DFT results

Calculations on Ge5Si2C (P3m1) (+0.5% biaxial strain in the (0001) plane) with DFT-LDA yield a V/N of 19 Å³ per atom.
With DFT (PBEsol), we obtain for VNbO$_{4}$ (Cmmm) (under biaxial strain of -0.8% in the (001) plane) a net magnetic moment μ of 0.3 Bohr magnetons per atom.
With MACE-MPA-0 (machine-learned potential), we obtain for ordered Sn$_{0.5}$Si$_{0.5}$O$_{2}$ (Cmmm) (shear strain of +4.5% between the [001] and [010] directions) an E$_{strain}$ of 5.469 meV/atom and a shear stress τ of 3.800 GPa.
Calculations on HfZrNb$_{2}$N$_{4}$ (Pmmm) ((100) plane strained biaxially by +2.25%, remaining dimensions unchanged) with MACE-MPA-0 (machine-learned potential) yield an E$_{strain}$ of 21.26 meV/atom and a direction-averaged in-plane stress σ$_{ip}$ (positive for tension) of 12.54 GPa.
Calculations on CuCoNiAl (F-43m) with DFT (PBE) (remark: not the ground state) yield a crystallographic density D$_{x}$ of 7.368 g cm⁻³, a mean nearest-neighbor separation of 2.479 Å, a unit-cell parameter a of 5.725 Å and a mean distance between the copper site and the 8 closest atoms of 2.479 Å.
With SevenNet-l3i5 (machine-learned potential), we obtain for SrTiN2 (P-6m2) a V/N of 16 Å³ per atom.
Calculations on 1T-HfSe2 (P-3m1) with PET-MAD-S 1.6+D3(BJ) (machine-learned potential) yield a bulk modulus K of 41 GPa.
With DFT (PBEsol), we obtain for Mg2ZnO3 (I4/mmm) (+4.5% shear strain between [001] and [110]) a theoretical minimum direct band gap of 3.152 eV.
With DFT (PBEsol), we obtain for Pt3Fe (C2/m) a formation energy of -0.1 eV per atom. In the lab, Pt3Fe (Pm-3m) shows a formation enthalpy of -82.6 kJ/mol (give or take 0.024).
With HSE06+D3(BJ), we obtain for cubic K$_{2}$TeCl$_{6}$ a theoretical minimum direct band gap of 3.473 eV.
Calculations on GaAl$_{3}$AsSb$_{3}$ (Cm) ((100) plane strained biaxially by +2%, remaining dimensions unchanged) with HSE06@PBE yield a theoretical bandgap of 0.8 eV.
Calculations on EuCu2GeSe4 (P3121) with PBE+U yield a V/N of 25 Å³ per atom.
With DFT (PBEsol), we obtain for MgMnSe$_{2}$ (I4$_{1}$/amd) (remark: doubtful: it includes the strain energy of another functional's geometry) a formation energy of -0.8 eV per atom.
With DFT (r2SCAN), we obtain for CaSrHf$_{2}$O$_{6}$ (Pmm2) (remark: doubtful: it includes the strain energy of another functional's geometry) a formation energy of -3.6 eV per atom.
With DFT (r2SCAN), we obtain for ordered Cd$_{0.75}$Zn$_{0.25}$Se (Pm) (+0.8% axial strain in the [100] direction) a V/N of 27 Å³ per atom.
Calculations on CaHfAs$_{2}$ (R-3m) with rev-vdW-DF2 yield a c$_{33}$ of 125.4 GPa, a c$_{44}$ of 63.48 GPa, a Poisson's ratio (Hill) of 0.224, a longitudinal wave velocity of the polycrystalline aggregate of 4.611 km s⁻¹, a polycrystalline transverse sound velocity of 2.750 km s⁻¹ and a Debye temperature from elastic constants of 319.6 K.
Calculations on ordered Cd$_{0.5}$Zn$_{2.5}$Sb$_{2}$ (P-42m) with SevenNet-0 (machine-learned potential) yield a V/N of 27 Å³ per atom.
With DFT (r2SCAN), we obtain for RbC8 (Fddd) (-2.25% uniaxial strain along [010]) a d$_{max}$ from Rb to its first coordination shell of 3.192 Å and a mean transverse strain ε$_{trans}$ of 0.287 %.
Calculations on ZrTaCoSi$_{2}$ (I-4m2) (under biaxial strain of -3% in the (001) plane) with DFT (PBE) yield a V/N of 15 Å³ per atom.
With PBE+U, we obtain for Co$_{4}$VGeO$_{8}$ (P1) a net magnetic moment μ of 0.9 Bohr magnetons per atom.
With DFT (r2SCAN), we obtain for TiAu2 (I4/mmm) (+1.6% biaxial strain in the (001) plane) a DOS near E$_{F}$ (about ±0.2 eV) of 0.485 states/eV per atom, a Fermi velocity averaged over the Fermi surface of 3.049 10⁵ m/s, a spin polarization around the Fermi energy of 44.37 %, a maximum site-projected spin moment of 0.415 μB, an E$_{strain}$ of 6.094 meV/atom and a direction-averaged in-plane stress σ$_{ip}$ (positive for tension) of 3.757 GPa.
With DFT (PBEsol), we obtain for Cu$_{2}$SnSiO$_{6}$ (R3) a formation energy of -1.5 eV per atom.
With DFT-LDA, we obtain for Sn$_{4}$PtSe$_{10}$ (P-3m1) (remark: doubtful: it includes the strain energy of another functional's geometry) a formation energy of -0.3 eV per atom.
Calculations on t-ZrO$_{2}$ with HSE06@PBE yield a theoretical bandgap of 6.1 eV. In experiments on it, the band gap is 5.8 eV (tetragonal).
With PET-OMat-S (machine-learned potential), we obtain for ZnIn$_{2}$S$_{4}$ (Fd-3m) (at the lattice parameters of NiIn$_{2}$S$_{4}$) a Voigt–Reuss–Hill shear modulus of 30.42 GPa, a Young's modulus (Voigt–Reuss–Hill average) of 81.52 GPa, a c$_{11}$ of 108.0 GPa, a c$_{12}$ of 73.17 GPa, a c$_{44}$ of 44.24 GPa and a Poisson's ratio (Hill) of 0.340.
With DFT (PBEsol), we obtain for PbHfO3 (Pnma) (remark: doubtful: it includes the strain energy of another functional's geometry) a structural energy difference relative to the Pm-3m form of -9.24 meV/atom.
With WC, we obtain for ordered Ge$_{2.5}$Si$_{0.5}$N$_{4}$ (Pm) a theoretical bandgap of 2.2 eV.
Calculations on Mn$_{2}$ZrTiO$_{6}$ (R3) with DFT (PBE) yield a conduction-band effective mass of 2.21 m₀.
With HSE06+D3(BJ), we obtain for theta-Al$_{2}$O$_{3}$ (shear strain of +2.25% between the [001] and [010] directions) a theoretical minimum direct band gap of 6.564 eV. In the lab, unstrained Al2O3 (α, R-3c) shows a band gap of 8.8 eV (300 K).
With EAM (force field), we obtain for hcp Ru (P63/mmc) (+2.25% shear strain between [0001] and [1-100]) (remark: without LO-TO splitting) an ω$_{max}$(Γ) of 317 cm⁻¹.
Calculations on VWGe$_{2}$Si$_{2}$ (P4/mmm) (under biaxial strain of -1% in the (001) plane) with DFT (r2SCAN) yield an ε$_{⊥}$ (normal to the (001) plane) of 0.433 %.
Calculations on ScTaO$_{4}$ (P-4m2) with GLLB-SC yield a theoretical bandgap of 4.8 eV.